Calculations on ordered Hf$_{0.25}$Ti$_{0.75}$N [Pm$\bar{3}$m] with MACE-MPA-0 (machine-learned potential) yield a bulk modulus K of 260 GPa.
Calculations on FePdPt$_{2}$ intermetallic [I4/mmm] with LDA yield a density of states within about 0.2 eV of the Fermi energy of 0.992 states/eV per atom, a mean carrier speed at the Fermi energy of 3.134 10⁵ m/s, a degree of spin polarisation around E$_{F}$ of -5.95 % and a maximum site-projected spin moment of 2.982 Bohr magnetons.
Calculations on copper aluminum boride (CuAl$_{2}$B$_{6}$) [C2/m] ((001) in-plane biaxial strain of -3.6%, no out-of-plane cell relaxation) with PBEsol yield a density of states within about 0.2 eV of the Fermi energy of 0.169 states/eV per atom and an average in-plane stress (σ$_{xx}$ + σ$_{yy}$)/2 (tensile > 0) of -20.30 GPa.
With GW (G0W0@PBE), we obtain for AlCl3 [C2/m] (under biaxial strain of -2.25% in the (001) plane) a calculated E$_{g}$^dir of 7.911 eV.
When unstrained ZrO2 (P21/c) is measured, the volume is 11.73 Å³/atom (298 K, diffraction). Calculations on anatase-type zirconia (ε$_{biax}$ = +3% in the (001) plane) with SCAN yield a volume per atom of 15 Å³/atom.
Calculations on titanium zinc nitride (Ti$_{2}$ZnN$_{2}$) [P4mm] (under 10 GPa) with PBEsol yield a unit cell dimension a of 3.843 Å, a c-axis length of 4.502 Å, a ρ of 4.723 g cm⁻³, an average distance from each atom to its closest neighbor of 1.931 Å and a first-shell ⟨d⟩ at the Zn site of 1.896 Å.
Calculations on TaTe4 [P4/mcc] with PET-OMAD-S (machine-learned potential) yield a formation energy per atom of -0.3 eV atom⁻¹.
When NaI (Fm-3m) is measured, the electronic permittivity is 3.01 (293 K) and the refractive index is 1.8 (at 490 nm). With PBE+D3(BJ), we obtain for NaI [P63/mmc] a mean high-frequency relative permittivity of 2.858, a long-wavelength refractive index n$_{∞}$ averaged over polarisation directions of 1.691 and a birefringence Δn (n$_{e}$ − n$_{o}$) of 0.073.
When AlN (P63mc) is measured, the shear modulus is 131 GPa and the Young's modulus is 330 GPa (substrate ceramic). Calculations on AlN [F-43m] with PET-OMAD-S (machine-learned potential) yield a Hill-averaged shear modulus G$_{H}$ of 114.3 GPa, an E$_{VRH}$ of 286.7 GPa, a stiffness matrix element C11 of 282.2 GPa, a stiffness matrix element C12 of 149.8 GPa and a stiffness matrix element C44 of 164.9 GPa.
Calculations on BaSrZr2O6 [P4/mmm] with SCAN (remark: doubtful: it includes the strain energy of another functional's geometry) yield a formation energy per atom of -3.7 eV atom⁻¹.
Calculations on indium aluminum arsenide (In$_{2}$AlAs$_{3}$) [I$\bar{4}$m2] (uniaxially strained by -1% along [110]) with r2SCAN yield a volume per atom of 26 Å³/atom.
Calculations on La3Mg [Pm-3m] with PBEsol yield a lowest zone-centre optic mode frequency (negative when imaginary) of 26.02 cm-1.